DFT results

crystal	symmetry	case	method	remark	result	experimental value
Hg$_{2}$GaAlCl$_{4}$	Cm	-	HSE06	doubtful: it includes the strain energy of another functional's geometry	E$_{form}$ -0.99 eV/atom	-
N-diniobium pentoxide	C2/m	-2.4% (001) biaxial strain	r²SCAN+rVV10	doubtful: the cell isn't fully relaxed	calculated band gap 2.33 eV	unstrained Nb2O5 (orthorhombic T-phase, Pbam): band gap 3.42 eV (powder, UV-vis spectroscopy)
MnTiSb$_{2}$	P$\bar{3}$m1	-	HSE12	-	elastic stiffness constant C$_{13}$ 45.55 GPa; elastic stiffness constant C$_{33}$ 111.3 GPa; elastic stiffness constant C$_{44}$ 61.61 GPa; largest local magnetic moment (spin contribution) 4.447 μB; Poisson's ratio (Voigt–Reuss–Hill average) 0.237; polycrystalline longitudinal elastic wave velocity v$_{l}$ 4.419 km/s	-
Sr3WO6	C2/m	+2% biaxial strain in the (010) plane	SevenNet-l3i5 (machine-learned potential)	-	volume per atom 15.8 Å3/atom	-
VTeSe	P-3m1	on the lattice of SnTeSe	LDA	-	magnetic moment 0.44 Bohr magnetons per atom	-
rock-salt rubidium fluoride	-	+1% strain applied along the [110] axis	PBEsol	-	frequency of the lowest Γ-point optical mode (negative values denote imaginary frequencies) 143.1 1/cm; ε$_{∞}$ (isotropic average) 2.139; orientationally averaged refractive index in the long-wavelength limit 1.463	unstrained RbF (Fm-3m): electronic permittivity 1.93 (square of refractive index), refractive index 1.397 (at 589 nm)
Mg$_{3}$ZnV$_{2}$O$_{8}$	R$\bar{3}$m	-	PBEsol+SOC	-	magnetic moment 0.14 Bohr magnetons per atom	-
TaNiGe	P4/nmm	-	LDA	-	electronic density of states near the Fermi level (within about 0.2 eV) 0.761 states/eV per atom; E − E(Pnma) 62.90 meV/atom	-